We ran r²SCAN on CaLaF5 (space group I-4m2) and found that its average volume per atom is 13.0 A^3/atom.

We ran r²SCAN+U on V4O7 (space group P-1) and found that its average volume per atom is 10.1 A^3/atom. As measured, it has a volume of 10.04 Å³/atom (diffraction).

We ran r²SCAN+rVV10 on rock-salt BaS and found that its average volume per atom is 32.6 A^3/atom. Measurements on it find a volume of 32.58 Å³/atom (diffraction).

We ran r²SCAN+rVV10 on Cu3Tl4K2Cl10 (space group Pmm2, #25) and found that its average volume per atom is 24.7 A^3/atom.

When OsLa3I3 (space group I4132, #214) is calculated with r²SCAN+rVV10, the average volume per atom is 35.1 A^3/atom.

When ZnLi2Ge (space group P63/mmc, #194) is calculated with r²SCAN, the average volume per atom is 16.2 A^3/atom. When ZnLi2Ge (F-43m) is measured, the volume is 14.28 Å³/atom (diffraction).

When EuBi3 (space group Pm-3m) is calculated with r²SCAN, the average volume per atom is 31.2 A^3/atom.

When OsMn6Ge (space group Fm-3m, #225) is calculated with r²SCAN, the average volume per atom is 13.9 A^3/atom.

We ran r²SCAN on RbTlF3 (space group Fm-3m) and found that its average volume per atom is 21.3 A^3/atom.

We ran r²SCAN on Mn7W2B6 (space group P-421m, #113) and found that its average volume per atom is 9.6 A^3/atom.

When NiMgS4 (space group P21/c, #14) is calculated with r²SCAN, the average volume per atom is 17.5 A^3/atom.

We ran PBE on CsSiF5 (space group Cmc21, #36) and found that its average volume per atom is 18.9 A^3/atom.

When TiNa2O3 (space group Cmc21, #36) is calculated with r²SCANh, the average volume per atom is 14.3 A^3/atom.

We ran r²SCAN+D4 on P4S13 (space group P1, #1) and found that its average volume per atom is 29.9 A^3/atom.

We ran r²SCAN on Y2C2Te (space group C2/m, #12) and found that its average volume per atom is 19.9 A^3/atom.

When InKRb2F6 (space group P42/mmc, #131) is calculated with r²SCAN, the average volume per atom is 23.3 A^3/atom. Measurements on InKRb2F6 (Fm-3m) find a volume of 18.78 Å³/atom (298 K, diffraction).